Simulation summary

tetragonal lead(II) titanate (PbTiO₃) in I4/mcm, under 12 GPa; DFT-PBE; lattice constant a 5.489 Å; lattice constant c 7.804 Å; density 8.562 g/cm³; mean distance to the nearest neighbour 2.087 Å; shortest distance from O to its first shell of neighbours 1.947 Å; longest distance from O to its first shell of neighbours 1.951 Å [experimental value: PbTiO3 (P4mm) at ambient pressure: density 7.9 g/cm³ (single crystal)]
tetragonal ordered Sr₀.₅Ca₀.₅HfO₃ in P4/mmm; DFT-PBEsol; lattice constant a 5.769 Å; lattice constant c 4.079 Å; density 7.104 g/cm³; mean distance to the nearest neighbour 2.208 Å
SnBi2Te4 in I-4m2, +1% uniaxial strain along [001]; DFT-PBE; lattice constant a 6.320 Å; lattice constant c 12.70 Å; density 6.854 g/cm³; mean distance to the nearest neighbour 3.157 Å; shortest distance from Bi to its first shell of neighbours 3.152 Å; longest distance from Bi to its first shell of neighbours 3.163 Å [experimental value: unstrained SnBi2Te4 (trigonal, R-3m): density 7.49 g/cm³ (calculated from lattice parameters)]
rhombohedral magnesium metagermanate (MgGeO₃) in R32, under 2 GPa; DFT-PBE; lattice constant a 5.042 Å; lattice constant c 13.46 Å; density 4.873 g/cm³; mean distance to the nearest neighbour 1.947 Å; shortest distance from Mg to its first shell of neighbours 1.988 Å; longest distance from Mg to its first shell of neighbours 2.190 Å [experimental value: MgGeO3 (ilmenite, R-3) at ambient pressure: density 4.97 g/cm³]
CuGaPCl in I212121, -0.5% biaxial strain in the (001) plane; DFT-PBE; lattice constant a 5.621 Å; lattice constant b 5.760 Å; lattice constant c 10.76 Å; density 3.806 g/cm³; mean distance to the nearest neighbour 2.317 Å; shortest distance from P to its first shell of neighbours 2.213 Å
trigonal HfS₂Se₂Sn in P3m1, -0.75% strain applied along the [11-20] axis; r²SCAN+D3(BJ); lattice constant a 3.713 Å; lattice constant c 12.27 Å; density 5.910 g/cm³; mean distance to the nearest neighbour 2.599 Å; shortest distance from Hf to its first shell of neighbours 2.544 Å; longest distance from Hf to its first shell of neighbours 2.674 Å
orthorhombic AgCuHgI₄ in P222, (100)-plane biaxial strain: +0.8%; DFT-PBE; lattice constant a 6.216 Å; lattice constant b 6.473 Å; lattice constant c 6.589 Å; density 5.510 g/cm³; mean distance to the nearest neighbour 2.705 Å; shortest distance from Cu to its first shell of neighbours 2.636 Å
hexagonal Hf₅N₆Zr in P-62m, +0.75% strain applied along the [0001] axis; DFT-PBE; lattice constant a 5.475 Å; lattice constant c 5.500 Å; density 12.42 g/cm³; mean distance to the nearest neighbour 2.276 Å; shortest distance from N to its first shell of neighbours 2.271 Å; longest distance from N to its first shell of neighbours 2.303 Å
orthorhombic Ga₁₂GdPr₂ in Immm; PBE+U; lattice constant a 4.168 Å; lattice constant b 10.68 Å; lattice constant c 13.89 Å
I-AuBr in I41/amd; PBE+D3(BJ); lattice constant a 7.021 Å; density 8.165 g/cm³ [experimental value: a = 6.94, c = 9.252 Å (diffraction); AuBr (phase not stated): density 7.9 g/cm³]
trigonal AuGe₂SbTe₅ in P3m1, (0001)-plane biaxial strain: +2%; DFT-PBE; lattice constant a 4.336 Å; lattice constant c 15.66 Å; density 7.175 g/cm³; mean distance to the nearest neighbour 2.965 Å; shortest distance from Au to its first shell of neighbours 2.839 Å; longest distance from Au to its first shell of neighbours 2.991 Å
hexagonal Ga₃In₂Sc₃ in P-6m2; DFT (LDA); lattice constant a 6.309 Å; lattice constant c 4.580 Å; density 6.035 g/cm³; mean distance to the nearest neighbour 2.869 Å
monoclinic ordered Zr₀.₂₅Ti₀.₇₅Si in Pm, (100)-plane biaxial strain: +2%; DFT-PBEsol; lattice constant a 8.225 Å; lattice constant b 3.736 Å; lattice constant c 8.481 Å; density 4.589 g/cm³; mean distance to the nearest neighbour 2.521 Å; shortest distance from Si to its first shell of neighbours 2.415 Å
tetragonal lithium zinc thiophosphate (LiZnPS₄) in I-4, under 0.5 GPa; DFT-PBE; lattice constant a 5.780 Å; lattice constant c 9.057 Å; density 2.541 g/cm³; mean distance to the nearest neighbour 2.159 Å; shortest distance from S to its first shell of neighbours 2.065 Å; longest distance from S to its first shell of neighbours 2.065 Å [experimental value: LiZnPS4 (I-4) at ambient pressure: a = 5.738, c = 8.914 Å (diffraction)]
monoclinic ordered Zr₀.₂₅Ti₀.₇₅O₂ in Cm; DFT-PBE; lattice constant a 10.70 Å; lattice constant b 3.871 Å; lattice constant c 7.722 Å; density 4.033 g/cm³; mean distance to the nearest neighbour 1.938 Å; β of the conventional cell 110.9 °
trigonal AsCa₂Cl in P3m1, (0001)-plane biaxial strain: -1.5%; DFT-PBEsol; lattice constant a 4.248 Å; lattice constant c 7.304 Å; density 2.772 g/cm³; mean distance to the nearest neighbour 2.801 Å; shortest distance from As to its first shell of neighbours 2.807 Å; longest distance from As to its first shell of neighbours 2.914 Å
trigonal BiMg₃Sb in P3m1, (0001)-plane biaxial strain: +1.6%; DFT-PBEsol; lattice constant a 4.677 Å; lattice constant c 7.184 Å; density 4.925 g/cm³; mean distance to the nearest neighbour 2.940 Å; shortest distance from Bi to its first shell of neighbours 2.912 Å; longest distance from Bi to its first shell of neighbours 3.146 Å
wittichenite BiCu₃S₃, (100)-plane biaxial strain: -2.4%; DFT-PBE; lattice constant a 7.050 Å; lattice constant b 7.535 Å; lattice constant c 10.16 Å; density 6.104 g/cm³; mean distance to the nearest neighbour 2.301 Å; shortest distance from S to its first shell of neighbours 2.228 Å [experimental value: BiCu3S3 (P212121): a = 6.706 Å (300 K, powder XRD, on the paper's own axes); unstrained BiCu3S3 (wittichenite, P212121): density 6.19 g/cm³]
hexagonal Au₂InZn in P-6m2, under 0.5 GPa; DFT (LDA); lattice constant a 3.885 Å; lattice constant c 17.67 Å; density 12.38 g/cm³; mean distance to the nearest neighbour 2.669 Å; mean distance from the Zn site to its 6 nearest neighbours 2.621 Å
rock-salt TiN in Fm-3m; DFT-PBEsol; lattice constant a 4.206 Å; density 5.522 g/cm³; mean distance to the nearest neighbour 2.103 Å; shortest distance from Ti to another atom 2.103 Å [experimental value: a = 4.246 Å (fcc), density 5.4 g/cm³ (face-centred cubic, 298 K)]
monoclinic ordered Ge₀.₁Si₀.₉ in Cm, +1% strain applied along the [010] axis; DFT-PBEsol; lattice constant a 12.78 Å; lattice constant b 3.902 Å; lattice constant c 9.429 Å; density 2.647 g/cm³; mean distance to the nearest neighbour 2.357 Å; shortest distance from Ge to its first shell of neighbours 2.395 Å
tetragonal Cl₆PRbSn₂ in P4/mmm; DFT-PBEsol; lattice constant a 5.286 Å; lattice constant c 10.78 Å; density 3.123 g/cm³; mean distance to the nearest neighbour 2.867 Å
monoclinic Br₂P₂PtZr in Pm; rVV10; lattice constant a 6.038 Å; lattice constant b 3.690 Å; lattice constant c 6.258 Å; density 6.059 g/cm³; mean distance to the nearest neighbour 2.543 Å; β of the conventional cell 93.05 °
thortveitite-type manganese(II) pyrovanadate, (100)-plane biaxial strain: +1%; DFT-r2SCAN (remark: doubtful); lattice constant a 6.328 Å; longest distance from Mn to its first shell of neighbours 2.194 Å [experimental value: Mn2V2O7 (beta, monoclinic, C2/m): a = 6.713, b = 8.725, c = 4.969 Å (diffraction, on the paper's own axes)]